DFT results

formula & symmetry & case & theory & remark & result & experiment \\
\hline
tetragonal AgHf2W & P4/mmm, #123 & - & r2SCAN meta-GGA & - & resistivity from phonons at 300 K (in the basal plane) 22.87 μΩ cm; resistivity from phonons at 300 K (along c) 19.33 μΩ cm; electron-phonon coupling constant λ 0.402; electrons' mean free path at 300 K 5.677 nm & - \\
tetragonal HfInRu2 & P4/mmm, #123 & - & r2SCAN meta-GGA & - & resistivity from phonons at 300 K (in the basal plane) 13.30 μΩ cm; resistivity from phonons at 300 K (along c) 8.293 μΩ cm; electron-phonon coupling constant λ 0.214; electrons' mean free path at 300 K 12.30 nm & - \\
VCu2Zn & P4/mmm & - & r2SCAN meta-GGA & - & resistivity from phonons at 300 K (in the basal plane) 13.65 μΩ cm; resistivity from phonons at 300 K (along c) 25.66 μΩ cm; electron-phonon coupling constant λ 0.650; electrons' mean free path at 300 K 5.897 nm & - \\
ZnV4GaC2 & P-6m2 & on the lattice of MgV4GaC2 & r2SCAN meta-GGA & - & resistivity from phonons at 300 K (in the basal plane) 41.33 μΩ cm; resistivity from phonons at 300 K (along c) 119.0 μΩ cm; electron-phonon coupling constant λ 0.442; electrons' mean free path at 300 K 4.140 nm & - \\
tetragonal Hf3N4Zr & I4/mmm, #139 & - & r2SCAN meta-GGA & - & resistivity from phonons at 300 K (in the basal plane) 15.58 μΩ cm; resistivity from phonons at 300 K (along c) 18.93 μΩ cm; electron-phonon coupling constant λ 0.918; electrons' mean free path at 300 K 4.426 nm & - \\
Lu3N2 & P-3m1 & - & r2SCAN meta-GGA & - & resistivity from phonons at 300 K (in the basal plane) 19.32 μΩ cm; resistivity from phonons at 300 K (along c) 96.17 μΩ cm; electron-phonon coupling constant λ 0.267; electrons' mean free path at 300 K 8.576 nm & - \\
tetragonal NbPt3 & P4/mmm, #123 & in the MoPt3 lattice & r2SCAN meta-GGA & - & resistivity from phonons at 300 K (in the basal plane) 7.812 μΩ cm; resistivity from phonons at 300 K (along c) 22.27 μΩ cm; electron-phonon coupling constant λ 0.499; electrons' mean free path at 300 K 7.201 nm & - \\
trigonal CCuS2V2 & P3m1, #156 & - & r2SCAN meta-GGA & doubtful & resistivity from phonons at 300 K (in the basal plane) 159.7 μΩ cm; resistivity from phonons at 300 K (along c) 551.8 μΩ cm; electron-phonon coupling constant λ 1.480; electrons' mean free path at 300 K 0.845 nm & - \\
eta-Hf3N2 & R-3m, #166 & - & r2SCAN meta-GGA & - & resistivity from phonons at 300 K (in the basal plane) 36.87 μΩ cm; resistivity from phonons at 300 K (along c) 20.32 μΩ cm; electron-phonon coupling constant λ 0.322; electrons' mean free path at 300 K 7.344 nm & - \\
tetragonal Al4HfNi5 & P4/mmm, #123 & - & r2SCAN meta-GGA & - & resistivity from phonons at 300 K (in the basal plane) 10.80 μΩ cm; resistivity from phonons at 300 K (along c) 16.15 μΩ cm; electron-phonon coupling constant λ 0.452; electrons' mean free path at 300 K 9.228 nm & - \\
hexagonal Cu3Si & P63/mmc, #194 & - & r2SCAN meta-GGA & - & resistivity from phonons at 300 K (in the basal plane) 6.475 μΩ cm; resistivity from phonons at 300 K (along c) 5.484 μΩ cm; electron-phonon coupling constant λ 0.280; electrons' mean free path at 300 K 14.93 nm & Cu3Si (phase not stated): resistivity = 53 μΩ cm (film, 293 K) \\
Mg4IrRhGe2 & P-6m2 & - & r2SCAN meta-GGA & - & resistivity from phonons at 300 K (in the basal plane) 8.253 μΩ cm; electron-phonon coupling constant λ 0.260; electrons' mean free path at 300 K 14.34 nm & - \\
tetragonal HfMoNiTi & P4mm, #99 & in the HfTiMoPd lattice & GGA-PBEsol & - & resistivity from phonons at 300 K (in the basal plane) 27.00 μΩ cm; resistivity from phonons at 300 K (along c) 35.27 μΩ cm; electron-phonon coupling constant λ 0.508; electrons' mean free path at 300 K 4.159 nm & - \\
hexagonal B2Nb & - & - & GGA-PBEsol & - & resistivity from phonons at 300 K (in the basal plane) 8.633 μΩ cm; resistivity from phonons at 300 K (along c) 8.340 μΩ cm; electron-phonon coupling constant λ 0.685; electrons' mean free path at 300 K 7.703 nm & resistivity = 12 μΩ cm (298 K, probably sintered sample), resistivity = 32 μΩ cm (AlB2 type, 298 K), electron–phonon coupling constant = 0.36 (polycrystal, by McMillan's formula, McMillan formula from calorimetric Tc and Debye temperature) \\
tetragonal Ba2NaSr & P4mm, #99 & - & GGA-PBEsol & doubtful & resistivity from phonons at 300 K (in the basal plane) 72.18 μΩ cm; resistivity from phonons at 300 K (along c) 138.8 μΩ cm; electron-phonon coupling constant λ 0.365; electrons' mean free path at 300 K 5.037 nm & - \\
Hf3Ni & P4/mmm & - & r2SCAN meta-GGA & doubtful: differences from other cells or methods may come from unequal k-meshes, smearings or other settings & resistivity from phonons at 300 K (in the basal plane) 60.40 μΩ cm; resistivity from phonons at 300 K (along c) 66.32 μΩ cm; electron-phonon coupling constant λ 0.807; electrons' mean free path at 300 K 2.209 nm & - \\
tetragonal Si2Ta2Ti & P4/mbm, #127 & - & r2SCAN meta-GGA & - & resistivity from phonons at 300 K (in the basal plane) 29.54 μΩ cm; resistivity from phonons at 300 K (along c) 20.81 μΩ cm; electron-phonon coupling constant λ 0.177; electrons' mean free path at 300 K 13.03 nm & - \\
CaF2-type CoSi2 & - & +2% (111) biaxial strain, out-of-plane dimension fixed & GGA-PBEsol & - & resistivity from phonons at 300 K (in the basal plane) 10.68 μΩ cm; resistivity from phonons at 300 K (along c) 10.50 μΩ cm; electron-phonon coupling constant λ 0.413; electrons' mean free path at 300 K 9.473 nm & unstrained CoSi2 (fluorite, Fm-3m): resistivity = 15 μΩ cm (298 K, approximate) \\
tetragonal CuGaTi4 & I422, #97 & - & GGA-PBEsol & doubtful & resistivity from phonons at 300 K (in the basal plane) 187.9 μΩ cm; resistivity from phonons at 300 K (along c) 72.43 μΩ cm; electron-phonon coupling constant λ 0.689; electrons' mean free path at 300 K 1.414 nm & - \\
tetragonal Au3Ta & P4/mmm, #123 & - & GGA-PBEsol & - & resistivity from phonons at 300 K (in the basal plane) 9.085 μΩ cm; resistivity from phonons at 300 K (along c) 16.18 μΩ cm; electron-phonon coupling constant λ 0.364; electrons' mean free path at 300 K 9.318 nm & - \\
hexagonal C2CdPTi4 & P-6m2, #187 & - & r2SCAN meta-GGA & - & resistivity from phonons at 300 K (in the basal plane) 20.61 μΩ cm; resistivity from phonons at 300 K (along c) 158.6 μΩ cm; electron-phonon coupling constant λ 0.372; electrons' mean free path at 300 K 4.862 nm & - \\
PtRh2 & P-3m1 & on the lattice of PtPd2 & r2SCAN meta-GGA & - & resistivity from phonons at 300 K (in the basal plane) 9.585 μΩ cm; resistivity from phonons at 300 K (along c) 12.40 μΩ cm; electron-phonon coupling constant λ 0.556; electrons' mean free path at 300 K 4.356 nm & - \\
tetragonal Ba3Ca & P4/mmm, #123 & in the Ba3Sr lattice & GGA-PBEsol & doubtful & resistivity from phonons at 300 K (in the basal plane) 86.58 μΩ cm; resistivity from phonons at 300 K (along c) 101.5 μΩ cm; electron-phonon coupling constant λ 0.410; electrons' mean free path at 300 K 4.398 nm & - \\
rhombohedral Mo2W5 & R-3m, #166 & in the Ti2W5 lattice & r2SCAN meta-GGA & - & resistivity from phonons at 300 K (in the basal plane) 6.018 μΩ cm; resistivity from phonons at 300 K (along c) 5.498 μΩ cm; electron-phonon coupling constant λ 0.288; electrons' mean free path at 300 K 16.29 nm & - \\
tetragonal AlGa3La & I4mm, #107 & - & r2SCAN meta-GGA & - & resistivity from phonons at 300 K (in the basal plane) 20.43 μΩ cm; resistivity from phonons at 300 K (along c) 77.23 μΩ cm; electron-phonon coupling constant λ 0.557; electrons' mean free path at 300 K 6.670 nm & - \\
LaTaGe & P4/nmm & on the lattice of LaZrGe & GGA-PBEsol & - & resistivity from phonons at 300 K (in the basal plane) 52.19 μΩ cm; resistivity from phonons at 300 K (along c) 111.7 μΩ cm; electron-phonon coupling constant λ 0.310; electrons' mean free path at 300 K 4.650 nm & - \\
trigonal MoNbSi2 & P3m1, #156 & in the NbMoAs2 lattice & GGA-PBEsol & - & resistivity from phonons at 300 K (in the basal plane) 78.40 μΩ cm; resistivity from phonons at 300 K (along c) 142.2 μΩ cm; electron-phonon coupling constant λ 0.466; electrons' mean free path at 300 K 3.511 nm & - \\
tetragonal Al2RuW & I4/mmm, #139 & in the WRuNi2 lattice & GGA-PBEsol & - & resistivity from phonons at 300 K (in the basal plane) 12.18 μΩ cm; resistivity from phonons at 300 K (along c) 11.73 μΩ cm; electron-phonon coupling constant λ 0.593; electrons' mean free path at 300 K 6.040 nm & - \\
hexagonal GaMg4Pt2Si & P-6m2, #187 & - & r2SCAN meta-GGA & - & resistivity from phonons at 300 K (in the basal plane) 5.102 μΩ cm; resistivity from phonons at 300 K (along c) 151.4 μΩ cm; electron-phonon coupling constant λ 0.172; electrons' mean free path at 300 K 27.63 nm & - \\
Nb2GeC MAX phase & P63/mmc & - & r2SCAN meta-GGA & - & resistivity from phonons at 300 K (in the basal plane) 22.14 μΩ cm; resistivity from phonons at 300 K (along c) 16.91 μΩ cm; electron-phonon coupling constant λ 0.408; electrons' mean free path at 300 K 7.835 nm & - \\
LaB2C2 & I4/mcm & on the lattice of YB2C2 & r2SCAN meta-GGA & - & resistivity from phonons at 300 K (in the basal plane) 9.425 μΩ cm; resistivity from phonons at 300 K (along c) 14.72 μΩ cm; electron-phonon coupling constant λ 0.332; electrons' mean free path at 300 K 16.28 nm & - \\
K & Im-3m & -1% biaxial strain in the (001) plane & GGA-PBEsol & - & resistivity from phonons at 300 K (in the basal plane) 5.811 μΩ cm; resistivity from phonons at 300 K (along c) 5.749 μΩ cm; electron-phonon coupling constant λ 0.130; electrons' mean free path at 300 K 37.86 nm & unstrained K (Im-3m): resistivity = 7.19 μΩ cm (electrical conductivity), resistivity = 7.19 μΩ cm (293 K), electron–phonon coupling constant = 0.13 (empirical, from tunnelling, Tc and specific heat) \\